Computed values

MgPb4S3Se2 in R3m, no. 160 was studied in r²SCAN, where its density equals 5.554 g/cm³, its mean distance to the nearest neighbour equals 2.708 Å, its lattice constant a equals 4.119 Å, its lattice constant c equals 67.59 Å and its mean distance from the Pb site to its 4 nearest neighbours equals 2.940 Å.
LaTaO4 (lanthanum tantalum oxide) in Pbca, no. 61 was studied in r²SCAN+SOC, where its volume equals 13.8 Å³/atom. Experiment gives it a volume of 13.66 Å³/atom (diffraction).
GePb8C3 in P3m1 (+1% biaxial strain in the (0001) plane) was studied in r²SCAN+rVV10, where its lattice constant a equals 3.658 Å, its lattice constant c equals 27.44 Å, its density equals 9.224 g/cm³, its mean distance to the nearest neighbour equals 2.451 Å, its shortest distance from C to its first shell of neighbours equals 1.848 Å and its longest distance from C to its first shell of neighbours equals 2.286 Å.
CuNiO2 (copper nickel oxide) in Pmmm, no. 47 (-0.5% [010] uniaxial strain) was studied in r²SCAN, where its volume equals 10.1 Å³/atom.
Within TASK, In2CF2 in R-3m, no. 166 is found to have a mean electron mass of 0.14 m_e.
Within SCAN, HfZrSnSe6 (hafnium zirconium tin selenide) in P3m1, no. 156 is found to have a density of states within about 0.2 eV of the Fermi level of 0.348 states/eV per atom.
Ce2Pd4CuGa3 in P-4m2 was studied in PET-OMat-S (machine-learned potential), where its energy of formation equals -0.67 eV/atom.
Within HSE06+D3, Ga2ScB3N6 in P-62m, no. 189 is found to have a mean electron mass of 0.43 m_e.
Within GGA-PBEsol, PdSiS in Pca21, no. 29 is found to have an energy of formation of -0.61 eV/atom.
intermetallic Zr4Pd5In in P4/mmm, no. 123 (+2% [110] uniaxial strain) was studied in HSE, where its density of states within about 0.2 eV of the Fermi level equals 0.659 states/eV per atom, its energy relative to the unstrained cell equals 2.265 meV/atom and its uniaxial stress, positive in tension equals 2.042 GPa.
InSeCl in P3m1, no. 156 was studied in WC (remark: doubtful), where its hole mass (harmonic mean over directions) equals 0.462 m_e.
Within MACE-MPA-0+D3(BJ) (machine-learned potential), COS in R3m, no. 160 (at 2 GPa) is found to have a volume of 19.6 Å³/atom.
C6H12N2PdS4 in P-1, no. 2 was studied in r²SCAN+D3(BJ), where its hole mass (harmonic mean over directions) equals 2.494 m_e.
CoPt2Pd in P4/mmm was studied in MACE-MPA-0 (machine-learned potential), where its bulk modulus equals 226 GPa.
Within GGA-PBEsol, intermetallic Ru2PtAl3 in Cmmm, no. 65 is found to have a lowest optical phonon at the zone centre (negative if imaginary) of 111.7 cm⁻¹.
ZnSnGePAs in P1 (-1% biaxial strain in the (001) plane) was studied in GGA-PBEsol, where its volume equals 21.2 Å³/atom.
Within GGA-PBEsol, intermetallic Ir2NiCuAl2 in P4mm, no. 99 is found to have a volume of 12.6 Å³/atom.
BaCaMnCoO5 in I4/mmm, no. 139 (-1% [001] uniaxial strain) was studied in r²SCAN, where its lattice constant a equals 5.491 Å, its lattice constant c equals 14.63 Å, its density equals 5.591 g/cm³, its mean distance to the nearest neighbour equals 2.066 Å, its shortest distance from O to its first shell of neighbours equals 1.912 Å and its longest distance from O to its first shell of neighbours equals 2.001 Å.
Within DFT-LDA, AuSbS2 in Pnma, no. 62 is found to have a calculated smallest direct gap of 0.622 eV.
Within rev-vdW-DF2, BiBr2I in C2/m, no. 12 is found to have a mean electron mass of 0.59 m_e.
Ag3AuSb4Te4 in P1, no. 1 (Cm ordering) was studied in HSE12s, where its density of states within about 0.4 eV of the Fermi level equals 0.236 states/eV per atom.
Within HSE06+D3, C8H6Br4 in P-1, no. 2 (at 6 GPa) is found to have a longest distance from C to its first shell of neighbours of 1.470 Å and a change in volume of -25.06 %.
Ag2InGaSe4 (silver indium gallium selenide) in P-3m1, no. 164 was studied in HSE, where its energy of formation equals -0.41 eV/atom.
TaNbO5 in Pm was studied in GW (G0W0@PBE), where its calculated smallest direct gap equals 3.661 eV.